{"compound": "PbMg2I6", "space_group": "Cm", "method": "PBE+D3(BJ)", "computed VBM–CBM gap [eV]": 2.45}
{"compound": "Zn5Se4Te", "space_group": "I-4m2", "system": "(100) surface, 8.1 Å film", "method": "HSEsol", "computed VBM–CBM gap [eV]": 2.54}
{"compound": "(010)-oriented YTaSi2 surface", "space_group": "Pmc21", "system": "thickness t = 15.9 Å", "method": "DFT (PBE)", "computed VBM–CBM gap [eV]": 0.00}
{"compound": "Re3Se4Cl", "space_group": "P-1", "system": "2D sheet, layer count 2", "method": "HSE06@PBE", "computed VBM–CBM gap [eV]": 1.75, "experimental value": "bulk Re3Se4Cl (P-1): band gap = 1.58 eV (scanning tunnelling spectroscopy)"}
{"compound": "Al2CO", "space_group": "P-6m2", "system": "(11-20) surface, 3.4 Å film", "method": "DFT (PBE)", "computed VBM–CBM gap [eV]": 2.23}
{"compound": "TaMoTe2Se2", "system": "2D sheet", "method": "DFT (r2SCAN)", "computed VBM–CBM gap [eV]": 0.00}
{"compound": "Sc3AlInN5", "space_group": "Cm", "method": "hybrid DFT (HSE06)", "computed VBM–CBM gap [eV]": 2.37}
{"compound": "(110)-oriented chalcopyrite AgInS2 surface", "space_group": "I-42d", "system": "thickness t = 8.2 Å", "method": "PBEsol+D3(BJ)", "computed VBM–CBM gap [eV]": 1.18, "experimental value": "bulk AgInS2 (tetragonal chalcopyrite, I-42d): band gap = 1.87 eV"}
{"compound": "InGaO2", "space_group": "R3m", "method": "r2SCAN+D3(BJ)", "computed VBM–CBM gap [eV]": 0.53}
{"compound": "VSnO4", "space_group": "Cmmm", "method": "hybrid DFT (HSE06)", "computed VBM–CBM gap [eV]": 2.72}
{"compound": "IrRhZnGe", "space_group": "F-43m", "method": "AM05", "computed VBM–CBM gap [eV]": 0.00}
{"compound": "rock-salt MgS", "space_group": "Fm-3m", "system": "(001) surface, 12.9 Å film", "method": "MS2", "computed VBM–CBM gap [eV]": 3.28}
{"compound": "In2PSb", "space_group": "P3m1", "method": "DFT (PBE)", "computed VBM–CBM gap [eV]": 0.00}
{"compound": "(110)-oriented body-centered cubic Mo surface", "system": "thickness t = 6.6 Å", "method": "WC", "computed VBM–CBM gap [eV]": 0.00, "experimental value": "bulk Mo (Im-3m): band gap = 0 eV (a metal, no gap)"}
{"compound": "Sb2Te3", "system": "2D sheet", "method": "GLLB-SC", "computed VBM–CBM gap [eV]": 1.33}
{"compound": "SnGeSeTe", "space_group": "Pmc21", "system": "2D sheet, layer count 2", "method": "HSE06@PBE", "computed VBM–CBM gap [eV]": 1.12}
{"compound": "Ga3Al2P5", "space_group": "R3m", "method": "DFT (PBEsol)", "computed VBM–CBM gap [eV]": 1.50}
{"compound": "InBN2", "space_group": "P3m1", "method": "PW91", "computed VBM–CBM gap [eV]": 0.79}
{"compound": "Na6SbBi", "space_group": "P-6m2", "method": "HSE06+D3(BJ)", "computed VBM–CBM gap [eV]": 0.47}
{"compound": "CuAl4", "space_group": "Immm", "system": "(110) surface, 9.0 Å film", "method": "DFT (PBEsol)", "computed VBM–CBM gap [eV]": 0.00}
{"compound": "SnSi4C5", "space_group": "R3m", "method": "PBEsol0", "computed VBM–CBM gap [eV]": 2.60}
{"compound": "Cs2SnBr2I4", "space_group": "I4/mmm", "system": "(101) surface, 13.6 Å film", "method": "HSE06@PBE", "computed VBM–CBM gap [eV]": 1.40, "experimental value": "Cs2SnBr2I4 (alloy, Fm-3m): optical gap = 1.4 eV (film, UV-vis-NIR absorption edge)"}
{"compound": "TaVSb2O10", "space_group": "Cm", "method": "PBE0", "computed VBM–CBM gap [eV]": 3.26}
{"compound": "(10-10)-oriented Pd2Si surface", "space_group": "P-62m", "system": "thickness t = 16.8 Å", "method": "DFT (PBEsol)", "computed VBM–CBM gap [eV]": 0.00, "experimental value": "bulk Pd2Si (P-62m): band gap = 0 eV (a metal, no gap)"}
{"compound": "AlB2P3", "space_group": "Cmc21", "method": "DFT (PBE)", "computed VBM–CBM gap [eV]": 1.11}
{"compound": "GeSiN2O", "space_group": "P21", "method": "HSE06@PBE", "computed VBM–CBM gap [eV]": 5.36}
{"compound": "Li3Bi", "system": "slab model of the (0001) surface, thickness ≈ 8 Å, Ag substituted for the outermost Li", "method": "DFT (PBE)", "computed VBM–CBM gap [eV]": 0.00}
{"compound": "(110)-oriented cubic InP surface", "space_group": "F-43m", "system": "thickness t = 4.2 Å", "method": "HSE06@PBE", "computed VBM–CBM gap [eV]": 2.45, "experimental value": "bulk InP (cubic (-43m), F-43m): band gap = 1.35 eV"}
{"compound": "Nb3Mo4", "space_group": "C2/m", "system": "(110) surface, 8.7 Å film", "method": "DFT (PBEsol)", "computed VBM–CBM gap [eV]": 0.00}
{"compound": "HfZrSi4", "space_group": "Pmma", "system": "(100) surface, 7.3 Å film", "method": "DFT (LDA)", "computed VBM–CBM gap [eV]": 0.00}
{"compound": "Ga4TeSeS2", "system": "2D sheet", "method": "DFT (PBEsol)", "computed VBM–CBM gap [eV]": 1.37}
{"compound": "Cs3KAg2SbBi", "space_group": "Pm", "method": "hybrid DFT (HSE06)", "computed VBM–CBM gap [eV]": 1.44}